First-principles data

When mercury pyroantimonate pyrochlore is calculated with DFT-PBEsol, the average volume per atom is 12.8 Å3/atom.
When KMgAs (P4/nmm, No. 129) is calculated with r2SCAN+rVV10, the average volume per atom is 26.2 Å3/atom.
We ran DFT-r2SCAN on Ca3Bi2O (Pbam, No. 55) and found that its average volume per atom is 26.9 Å3/atom.
When Ca3As4 (Fdd2) is calculated with r2SCAN+rVV10, the average volume per atom is 24.4 Å3/atom.
We ran r2SCAN+U+rVV10 on Cu7TiV8O32 (P1, No. 1) and found that its average volume per atom is 10.7 Å3/atom.
When TiMo3 (Immm, No. 71) is calculated with DFT-r2SCAN, the average volume per atom is 15.6 Å3/atom.
We ran r2SCAN+rVV10 on CeTe (Fm-3m) and found that its average volume per atom is 32.9 Å3/atom. When it is measured, the volume is 31.95 Å³/atom (diffraction).
When AgHg7Cd24Se32 (P-43m, No. 215) is calculated with r2SCAN+rVV10, the average volume per atom is 28.4 Å3/atom.
When antiperovskite Co3CuN is calculated with DFT-r2SCAN, the average volume per atom is 10.3 Å3/atom.
When Ti8V15O52(AsO4) (R3) is calculated with DFT-r2SCAN, the average volume per atom is 15.3 Å3/atom.
When ε-AuSn2 is calculated with r2SCAN+rVV10, the average volume per atom is 24.2 Å3/atom. Experiment gives it a volume of 23.72 Å³/atom (diffraction).
We ran DFT-r2SCAN on Nd2Mn4Ir13 (R3m) and found that its average volume per atom is 15.9 Å3/atom.